PbTe (Fm-3m): theory against experiment

Transverse speed of sound
- expt.: 1610 m/s, or 1.61 km/s (rock-salt, ultrasonic)
- calculated, DFT-PBEsol: 1.812 km/s
- calculated, PET-MAD-S 1.6 (machine-learned potential): 1.591 km/s
- calculated, r²SCAN+rVV10: 1.838 km/s
- calculated, DFT (LDA): 1.854 km/s

Band gap
- expt.: 0.19 eV (rock salt, 4 K, earlier experiment)
- calculated, DFT-HSE06: 0.97 eV
- calculated, DFT-r2SCAN: 1.09 eV
- calculated, RPBE: 0.76 eV
- calculated, GW (G0W0 from PBE): 0.91 eV
- calculated, r²SCAN+rVV10: 1.01 eV
- calculated, DFT (LDA): 0.57 eV
- calculated, HSEsol: 0.95 eV
- calculated, DFT-PBE: 0.65 eV

Density
- expt.: 8.164 g/cm³ (cubic, 298 K)
- expt.: 8.2 g/cm³ (altaite, specific gravity)
- calculated, DFT (LDA): 8.562 g/cm³

Young's modulus
- expt.: 54.1 GPa (rock salt, ultrasonic sound velocity)
- expt.: 56 GPa (cubic, 293 K, polycrystal average from single-crystal data)
- calculated, DFT-PBEsol: 67.86 GPa
- calculated, r²SCAN+rVV10: 68.44 GPa
- calculated, PET-MAD-S 1.6 (machine-learned potential): 51.14 GPa
- calculated, DFT (LDA): 73.57 GPa